DFT results

BaAu<sub>2</sub>Bi<sub>2</sub> intermetallic [P2<sub>1</sub>/m, #11] by HSE03+SOC => calculated band gap E<sub>g</sub> 0.00 eV
LaGaO<sub>3</sub> (lanthanum gallate) [P6<sub>3</sub>/mmc, #194] by LDA => calculated band gap E<sub>g</sub> 2.65 eV [experiment: LaGaO3 (orthorhombic perovskite, Pnma): band gap = 4.4 eV]
SrHfAu<sub>2</sub> intermetallic [P4/mmm, #123], same cell size and shape as SrHfPd<sub>2</sub> by HSE06 => calculated band gap E<sub>g</sub> 0.00 eV
Zn2SSe [C2] by DSH => calculated band gap E<sub>g</sub> 3.29 eV
Pb<sub>2</sub>O<sub>3</sub> (lead sesquioxide) [P2<sub>1</sub>/c, #14], uniaxial strain ε = +3% along [100] by LDA => calculated band gap E<sub>g</sub> 1.03 eV
AuCu<sub>4</sub>In intermetallic [P3m1, #156] by AM05 => calculated band gap E<sub>g</sub> 0.00 eV
Ga<sub>2</sub>B<sub>4</sub>As<sub>3</sub>N<sub>3</sub> [P3m1, #156] by WC => calculated band gap E<sub>g</sub> 0.00 eV
hafnium gallium antimonide Hf<sub>2</sub>GaSb<sub>3</sub> [P-4m2, #115], under an applied pressure of 1.5 GPa by HSE06 => calculated band gap E<sub>g</sub> 0.00 eV
potassium sodium antimonide KNa<sub>2</sub>Sb [Fm-3m, #225] by B3PW91 => calculated band gap E<sub>g</sub> 1.94 eV [experiment: band gap = 1.0 eV (cubic, AlCu2Mn type, p-type)]
cadmium mercury oxide CdHgO<sub>2</sub> [I-42d, #122] by HSE06 => calculated band gap E<sub>g</sub> 0.00 eV
HfRhCo<sub>4</sub> intermetallic [F-43m, #216] by HSE06 => calculated band gap E<sub>g</sub> 0.00 eV
Cd<sub>2</sub>Zn<sub>3</sub>Se<sub>3</sub>Te<sub>2</sub> [R3m, #160], (11-20)-plane biaxial strain: +1% by HISS+SOC => calculated band gap E<sub>g</sub> 0.87 eV
CdZnI<sub>3</sub>Br [P1, #1] by rVV10 => calculated band gap E<sub>g</sub> 2.25 eV
SiZr2TiO8 [Cmm2] by HSE06 => calculated band gap E<sub>g</sub> 3.87 eV
cesium calcium cadmium phosphide Cs<sub>2</sub>CaCdP<sub>2</sub> [P-4m2, #115] by N12 => calculated band gap E<sub>g</sub> 1.24 eV
Rh<sub>5</sub>Ni intermetallic [P4/mmm, #123], uniaxial strain ε = -2% along [001] by AM05 => calculated band gap E<sub>g</sub> 0.00 eV
AgGaTe2 [I-42d] by optB88-vdW (remark: doubtful: the gap is so narrow that the bands may be crossed or inverted) => calculated band gap E<sub>g</sub> 0.10 eV [experiment: band gap = 1.32 eV (chalcopyrite, direct)]
rubidium gold sulfide RbAuS<sub>2</sub> [P4/mbm, #127] by HSEsol => calculated band gap E<sub>g</sub> 2.12 eV
PbLaO<sub>2</sub>Br [I4mm, #107] by WC => calculated band gap E<sub>g</sub> 2.77 eV
tin platinum selenide SnPt<sub>2</sub>Se<sub>6</sub> [P-3m1, #164], (0001)-plane biaxial strain: +1.5% by HSE06+D3(BJ) => calculated band gap E<sub>g</sub> 0.00 eV
chalcopyrite AgGaSe2 [I-42d], +2.4% uniaxial strain along [110] by HSE06 => calculated band gap E<sub>g</sub> 1.39 eV [experiment: unstrained AgGaSe2 (I-42d): band gap = 1.8 eV (powder, optical band gap)]
Ge<sub>2</sub>SeTe [R-3m, #166] by r²SCAN => calculated band gap E<sub>g</sub> 0.26 eV
Hf<sub>2</sub>ZrSSe<sub>5</sub> [P3m1, #156], same cell size and shape as Hf<sub>2</sub>TiSSe<sub>5</sub> by HSE06+D3(BJ) => calculated band gap E<sub>g</sub> 0.49 eV
cobalt aluminum germanide Co<sub>3</sub>Al<sub>2</sub>Ge<sub>2</sub> [Immm, #71] by HSE06 => calculated band gap E<sub>g</sub> 0.00 eV
yttrium thallium selenide YTlSe<sub>2</sub> [P6<sub>3</sub>/mmc, #194], (0001)-plane biaxial strain: +2% by DD-PBE0 => calculated band gap E<sub>g</sub> 1.92 eV
moissanite-6H (silicon carbide) by DD-PBE0 => calculated band gap E<sub>g</sub> 2.92 eV [experiment: band gap = 3.0 eV (6H, indirect)]
In2Al2P3Sb [R3m], +1% biaxial strain in the (11-20) plane by GW (G₀W₀@r2SCAN) => calculated band gap E<sub>g</sub> 1.17 eV
CuAgZnGeS4 [I-4], on the lattice of CuAgZnSnS4 by r²SCAN => calculated band gap E<sub>g</sub> 0.50 eV
zirconium niobium vanadium nitride ZrNb<sub>4</sub>VN<sub>6</sub> [R3, #146] by PBEsol => calculated band gap E<sub>g</sub> 0.00 eV
calcium magnesium cadmium oxide CaMg<sub>2</sub>CdO<sub>4</sub> [Cmmm, #65], (001)-plane biaxial strain: +1.5% by DD-RSH-CAM => calculated band gap E<sub>g</sub> 5.13 eV
BaSeO<sub>3</sub> (barium selenite) [P2<sub>1</sub>/m, #11] by HSE06 => calculated band gap E<sub>g</sub> 5.30 eV
scandium silver telluride ScAgTe<sub>2</sub> [P-42<sub>1</sub>m, #113] by DD-r2SCANH => calculated band gap E<sub>g</sub> 0.96 eV